Calculated properties

In4AlPAs4 (1 0 0) (No. 119) (t_film = 4.2 Å) was studied in r²SCAN, where its ionisation energy equals 5.42 eV.
A (010)-oriented film of LiFePb2O6 (about 8 Å thick, orientation given in the ordered crystal's axes, with tin in place of the outermost lead) was studied in PBEsol+DMFT, where its long-time d-shell moment in the paramagnet (maximum over sites) equals 4.709 μ_B and its max. instantaneous d moment equals 4.737 μ_B.
Within GGA-PBEsol, W substituting for Sc in 2H-ScCuO2 (No. 194) (12.5% W-doped) is found to have a net magnetic moment of the simulation cell (spin only) of 3.002 μ_B and a maximum local spin moment of 1.939 μ_B.
O substituting for N in Fe7InN2 (No. 225) (sublattice concentration 1/8) was studied in GGA-PBEsol, where its substitutional energy equals -0.35 eV.
Within r²SCAN+D3(BJ), an ultrathin sheet of 4Hb-tantalum(IV) sulfide (layer count 3) is found to have an E_vac − E_F of 5.16 eV. Measurements on TaS2 (P-3m1) find a work function of 5.2 eV.
Within r²SCAN, a neutral Ir antisite on the Al site (9-fold site) in LaIr2Al3 (No. 63) (24-atom supercell) is found to have a mean density of states in a window of roughly ±0.4 eV centred on E_F of 0.493 states/eV per atom.
Within mBEEF, a (100) film of Mg2Zn2Al (about 13 Å thick (on the ordered crystal's own axes), with Ca for the outermost Mg) is found to have a mean density of states in a window of roughly ±0.2 eV centred on E_F of 0.402 states/eV per atom.
A sheet of WMo2O8 was studied in r²SCAN, where its mean density of states in a window of roughly ±0.4 eV centred on E_F equals 0.270 states/eV per atom.
Within r²SCAN, RhSbO4 (0 1 0) (No. 14) (t_film = 6.9 Å) (remark: doubtful: this method may have relaxed the cell to another structure than the given one) is found to have an ionisation energy of 6.67 eV.
Within r²SCAN, Sr8MgIn2 (No. 71) is found to have an a of 5.736 Å, a lattice constant b of 9.755 Å, a c-axis lattice parameter of 16.49 Å, a ρ of 3.437 g/cc, a mean nearest-neighbour (NN) spacing of 3.583 Å and a minimum interatomic distance of 3.464 Å.
Within HSE, S substituting for N in Zr4N (No. 221) (sublattice concentration 1/8) (remark: doubtful) is found to have a substitutional energy of 0.11 eV.
Within SOGGA, a neutral O interstitial in Sc3Cu2Zn (P-3m1) (36-atom cell) is found to have a mean density of states in a window of roughly ±0.4 eV centred on E_F of 0.853 states/eV per atom.
Within r²SCAN, In substituting for Zn in CdZnSn2As4 (No. 82) (sublattice concentration 1/5) is found to have an a of 6.032 Å, a c-axis lattice parameter of 12.01 Å, an average distance from the impurity site to the 4 nearest atoms of 2.655 Å and a relative change in mean atomic volume of 2.047 %.
Within LDA, a neutral Al vacancy defect in Pd5Al2 (No. 2) (supercell of 28 atoms, under aluminum-rich conditions) (remark: doubtful: it includes the strain energy of another functional's geometry) is found to have a formation enthalpy of 3.74 eV.
Ni2Pd4AgBi (No. 123) was studied in r²SCAN+rVV10, where its net magnetic moment μ equals 0.18 μB/atom.
Within MACE-MPA-0 (machine-learned potential), Cl substituting for Te (site 1 of 3) in MgCd5Te6 (P-4m2) (1 in 12) is found to have a substitutional energy of -0.09 eV.